{"formula": "NiPd3Ge8", "sg": "C2", "xc": "PET-OMat-S (machine-learned potential)", "isotropic shear modulus μ (Hill approximation) [GPa]": 28.06, "Hill Young's modulus EH [GPa]": 77.39, "max. Γ phonon freq. (computed cell) [1/cm]": 227.4, "Hill-averaged Poisson ratio": 0.379, "longitudinal sound velocity vl (polycrystalline) [km s⁻¹]": 4.336, "polycrystalline shear wave velocity [km s⁻¹]": 1.913}
{"formula": "BiLuO3", "sg": "Pnma", "case": "point defect Ti_Bi, x_Ti = 12.5%", "xc": "HSE06", "calculated maximum gap around the Fermi energy [eV]": 1.587, "calculated electronic gap between occupied and empty levels [eV]": 1.587, "total magnetic moment per cell [Bohr magnetons]": 1, "largest single-site spin moment (m_max) [Bohr magnetons]": 0.152}
{"formula": "Ir3Ca2Si", "sg": "R-3m", "case": "point defect As_Si, on 1 of 4 sublattice sites", "xc": "HLE17", "near-Fermi-level density of states (DOS, window half-width ≈ 0.4 eV) [states/eV per atom]": 0.467}
{"formula": "BaRhPtIn2", "sg": "P4/nmm", "case": "(100) surface, 4.6 Å film", "xc": "optB88-vdW", "calculated band-gap energy [eV]": 0.00}
{"formula": "holmium orthovanadate", "sg": "I4_1/amd", "xc": "PBEsol", "remark": "doubtful: the run may have ended in a false, metastable or unconverged electronic or spin state", "calculated band-gap energy [eV]": 0.00, "expt.": "band gap 3.79 eV (optical absorption)"}
{"formula": "SrMg2Rh2", "sg": "I4/mmm", "case": "Al substituting for Mg, 1 in 10", "xc": "PBEsol", "ΔE_sub [eV]": -1.29}
{"formula": "AuScBa", "sg": "P4/nmm", "case": "(100)-oriented surface, 14.5 Å thick film", "xc": "rev-vdW-DF2", "near-Fermi-level density of states (DOS, window half-width ≈ 0.2 eV) [states/eV per atom]": 1.469}
{"formula": "Ga4CuPt3Ca2", "sg": "P-4m2", "case": "point defect Au_Cu, on 1 of 4 sublattice sites", "xc": "LDA", "remark": "doubtful: it includes the strain energy of another functional's geometry", "ΔE_sub [eV]": -0.58}